{"compound": "Cd2HgMg2S4Se", "space_group": "Imm2", "method": "PET-OMAD-S (machine-learned potential)", "atomic volume [Å3/atom]": 20}
{"compound": "Au3InSb2", "space_group": "Cmcm", "method": "SCAN", "atomic volume [Å3/atom]": 23}
{"compound": "Nb3CrC2N2", "space_group": "P3m1", "system": "spins antiparallel between neighbouring (10-10) planes", "method": "HSE", "total magnetic moment per atom [Bohr magnetons per atom]": 0.0}
{"compound": "GeZr3O8", "space_group": "P-4m2", "method": "GGA-PBEsol", "atomic volume [Å3/atom]": 11, "experiment": "GeZr3O8 (I-42m): volume 10.91 Å³/atom (diffraction)"}
{"compound": "Zn4S2SeTe", "space_group": "C2", "method": "r²SCAN", "total energy with respect to the I-42m-ordered phase [meV per atom]": -10.94}
{"compound": "InScPt2Ga2", "space_group": "P-3m1", "system": "under 5 GPa pressure", "method": "GGA-PBEsol", "near-Fermi-level density of states (DOS, window half-width ≈ 0.2 eV) [states/eV per atom]": 0.432}
{"compound": "Ni4Ru5Cu", "space_group": "P4/mmm", "method": "GGA-PBEsol", "bulk modulus B0 [GPa]": 276}
{"compound": "InScZnO4", "space_group": "R3m", "system": "(0001) in-plane biaxial strain of -1%", "method": "GGA-PBEsol", "reciprocal of the direction-averaged inverse hole effective mass [m_0]": 1.700, "E(ε) − E(0) [meV per atom]": 2.991, "half-trace of the in-plane stress tensor (compression negative) [GPa]": -3.399}
{"compound": "TaSn", "space_group": "F-43m", "method": "WC", "formation energy per atom [eV per atom]": 1.6}
{"compound": "Zr2TaNbGe2", "space_group": "Immm", "system": "(001) in-plane biaxial strain of +1.2%", "method": "r²SCAN", "theoretical bandgap [eV]": 0.0}
{"compound": "LaFeSe3", "space_group": "Pnma", "system": "ferromagnetic order", "method": "r²SCAN", "total magnetic moment per atom [Bohr magnetons per atom]": 0.8}
{"compound": "ZnSnN2", "space_group": "P21/c", "method": "rVV10", "remark": "doubtful: it includes the strain energy of another functional's geometry", "total-energy difference E − E_R3m [meV per atom]": -35.82}
{"compound": "Cr3Ge", "space_group": "Fm-3m", "method": "GGA-PBEsol", "total magnetic moment per atom [Bohr magnetons per atom]": 0.4}
{"compound": "MgSn2CdTe4", "space_group": "P2/m", "method": "OFR2", "remark": "doubtful: it includes the strain energy of another functional's geometry", "formation energy per atom [eV per atom]": -0.4}
{"compound": "Hf2SnS2Se4", "space_group": "P3m1", "method": "rev-vdW-DF2", "remark": "doubtful: the gap is so narrow that the bands may be inverted", "electron effective mass [m_0]": 0.43}
{"compound": "CaZrO3", "space_group": "Amm2", "method": "r²SCAN", "atomic volume [Å3/atom]": 14, "experiment": "CaZrO3 (Pm-3m): volume 12.99 Å³/atom (diffraction)"}
{"compound": "AuPbBi", "space_group": "P3m1", "method": "MACE-MPA-0 (machine-learned potential)", "atomic volume [Å3/atom]": 31}
{"compound": "TaCr5", "space_group": "Cmmm", "method": "GGA-PBEsol", "atomic volume [Å3/atom]": 12}
{"compound": "In4Ga2AlAs7", "space_group": "C2", "system": "(001) in-plane biaxial strain of -1.6%", "method": "r²SCAN", "atomic volume [Å3/atom]": 25}
{"compound": "TiNbRu2Co2", "space_group": "Imm2", "system": "(010) in-plane biaxial strain of +0.75%", "method": "r²SCAN", "maximum distance from Ti to its first-shell neighbors [Å]": 3.009, "(010) out-of-plane strain [%]": -0.676}
{"compound": "FeV2S6", "space_group": "C2/m", "method": "optB88-vdW", "remark": "doubtful", "near-Fermi-level density of states (DOS, window half-width ≈ 0.2 eV) [states/eV per atom]": 0.405}
{"compound": "Li4CrFe3O8", "space_group": "P2/m", "method": "DFT-LDA", "near-Fermi-level density of states (DOS, window half-width ≈ 0.4 eV) [states/eV per atom]": 0.743, "spin polarization P close to the Fermi level [%]": 5.81, "largest single-site spin moment (m_max) [Bohr magnetons]": 3.656}
{"compound": "Ag7Cu3", "space_group": "C2/m", "system": "under 8 GPa pressure", "method": "HSE", "theoretical bandgap [eV]": 0.0}
{"compound": "Ti2Cu3Ga", "space_group": "Cmmm", "method": "BLYP", "remark": "doubtful: it includes the strain energy of another functional's geometry", "formation energy per atom [eV per atom]": 0.0}